Simulation summary

compound & space group & system & functional & result \\
\hline
barium scandium oxide Ba₃Sc₂O₆ & I4/mmm, #139 & - & r2SCAN meta-GGA & density 5.39 g/cm³; crystal binding energy relative to isolated atoms 6.16 eV/atom \\
calcium aluminum selenide CaAl₂Se₄ & Fddd, #70 & - & an estimate of Ce³⁺'s light (r²SCAN+U ΔSCF and a learned potential's force constants, scaled to measurement) & estimated Ce³⁺ 5d→4f emission energy 2.85 eV \\
Ti₂SiN & P6₃/mmc, #194 & - & r²SCANh & enthalpy of formation -1.33 eV/atom \\
ordered In₀.₅Ga₀.₅N & Pmc2₁, #26 & - & r2SCAN meta-GGA & volume per atom 13.3 Å3/atom \\
L10 PdAg & P4/mmm, #123 & (101) surface plane & r2SCAN meta-GGA & surface energy per unit area 1.20 J m-2 \\
ordered CdTe₀.₂₅Se₀.₇₅ & I4̄2m, #121 & - & r²SCAN+rVV10 & density 5.66 g/cm³; decomposition energy (negative if stable) 8 meV/atom; crystal binding energy relative to isolated atoms 2.65 eV/atom \\
rankinite (Ca₃Si₂O₇) & - & substitutional N impurity at the O site (N_O) & the study of a defect (r²SCAN, along one configuration coordinate) & FWHM of the defect emission band at 300 K 0.78 eV; HR factor of the defect 17.4 \\
tantalum osmium boride Ta₂OsB₂ & P4/mnc, #128 & (212) surface plane & r2SCAN meta-GGA & surface energy per unit area 2.98 J m-2 \\
intermetallic TcAl₂ & Cmcm, #63 & - & r2SCAN meta-GGA & density 5.88 g/cm³; crystal binding energy relative to isolated atoms 5.00 eV/atom; DOS at E_F 0.115 per eV per atom \\
intermetallic Ti₃Pt₇ & C2/m, #12 & interstitial H atom (Hᵢ) & r2SCAN meta-GGA & binding energy for single-H insertion -0.58 eV; ΔV on adding one H atom 2.5 Å^3; change in total cell magnetisation on addition of one hydrogen atom 0.00 μB \\
HfSe₂I₂ & C2/m, #12 & - & r²SCAN+rVV10 & self-trapped hole (STH) level above E_v 0.47 eV; energy gain upon hole self-trapping 0.15 eV \\
Cu2CdSnTe2Se2 & C2 & - & the study of doping limits (r²SCAN+rVV10, against HSE06's band edges) & p-type pinning energy relative to the VBM 0.01 eV; CBM energy minus n-type Fermi-level pinning energy 0.20 eV \\